* TaRu5 (P4/mmm): WC density of states within about 0.2 eV of the Fermi level 0.989 states/eV per atom
* anti-B-sesquioxide-type Mg3N2: DFT (PBEsol) calculated smallest direct gap 1.506 eV [measured: Mg3N2 (Ia-3): band gap = 2.8 eV]